Simulation summary

formula & symmetry & case & method & remark & result & experiment \\
\hline
K4BrF3 & Pm-3m & - & r2SCAN+D3(BJ) & doubtful: it includes the strain energy of another functional's geometry & E$_{mix}$ (ref. KF and KBr, both Fm-3m) 192.6 meV per atom & - \\
zincblende BN & - & - & WC & - & atomic volume 5.9 Å³/atom & volume = 5.91 Å³/atom (diffraction) \\
NbSb$_{2}$ & C2/m, #12 & - & PBEsol & - & mean first-shell distance ⟨R⟩ for the Sb site 2.992 Å & - \\
NaH & Fm-3m & at 6 GPa & PBE & - & modulus of rigidity (Hill average) 28.13 GPa; Hill-averaged Young's modulus 69.63 GPa; C$_{11}$ 88.20 GPa; C$_{12}$ 22.21 GPa; C$_{44}$ 25.29 GPa & - \\
KLiS & P4/nmm & - & PBEsol & - & C$_{33}$ 45.95 GPa; C$_{44}$ 16.24 GPa; Voigt-Reuss-Hill Poisson ratio ν$_{VRH}$ 0.240; polycrystalline longitudinal sound velocity 5.221 km s⁻¹; transverse sound velocity v$_{t}$ of the polycrystalline aggregate 3.052 km s⁻¹; θ$_{D}$ from the mean sound velocity 365.1 K & - \\
Mg3Sb2 & P-3m1 & +3% biaxial strain in the (0001) plane, other dimensions held & LAK & - & strain energy per atom 16.14 meV per atom; mean biaxial stress (tension positive) 3.009 GPa & - \\
C15 YIr$_{2}$ & - & - & r2SCAN & - & atomic volume 17.9 Å³/atom & volume = 17.75 Å³/atom (diffraction) \\
InGaAlP$_{3}$ & P3m1, #156 & +1.6% strain applied along the [0001] axis & PBE & - & effective mass of electrons 0.12 m₀ & - \\
B2 RhAl & - & pressurized to 3 GPa & AM05 & - & density of states within about 0.2 eV of the Fermi energy 0.254 states/eV per atom; ⟨v$_{F}$⟩ 5.860 10⁵ m/s; Drude plasma energy ħω_p averaged over directions 4.946 eV; (ρλ)_avg over directions 17.00 10⁻¹⁶ Ω m² & - \\
H-phase Ti$_{2}$AlC & - & pressurized to 10 GPa & LDA & - & calculated energy band gap 0.00 eV & Ti2AlC (MAX phase, P63/mmc) at ambient pressure: band gap = 0 eV (a metal, no gap) \\
cubic Rb$_{2}$S & - & pressurized to 4 GPa & LDA & - & total (electronic + ionic) dielectric constant 5.2 & - \\
wurtzite CdSe & - & pressurized to 1 GPa & PBEsol & - & hole effective mass (harmonic mean over directions) 0.170 m₀; modulus of rigidity (Hill average) 14.03 GPa; Hill-averaged Young's modulus 38.87 GPa; C$_{11}$ 76.30 GPa; C$_{12}$ 49.74 GPa & CdSe (P63mc) at ambient pressure: shear modulus = 15.3 GPa, Young's modulus = 50 GPa, C11 = 74 GPa (single crystal, 298 K); CdSe (wurtzite, P63mc) at ambient pressure: hole mass = 0.63 m_e (density-of-states, valence band v1), C12 = 46.1 GPa \\
B3 ZnO & - & - & PBE+D3(BJ) & - & atomic volume 12.1 Å³/atom & ZnO (P63mc): volume = 11.80 Å³/atom (diffraction) \\
PtGe & P6$_{3}$/mmc, #194 & lattice fixed to that of PtSn & PBEsol & - & product of resistivity and electron mean free path in the ab plane 8.696 10⁻¹⁶ Ω m²; c-axis resistivity–mean free path product 11.56 10⁻¹⁶ Ω m² & - \\
alpha-Hf & - & -1% equibiaxial strain in (0001) & PBE & - & density of states within about 0.2 eV of the Fermi energy 0.795 states/eV per atom; ⟨v$_{F}$⟩ 3.904 10⁵ m/s; strain energy per atom 3.069 meV per atom; mean biaxial stress (tension positive) -2.154 GPa & - \\
rocksalt InN & Fm-3m, #225 & - & LDA & - & atomic volume 12.2 Å³/atom & InN (P63mc): volume = 15.39 Å³/atom (diffraction) \\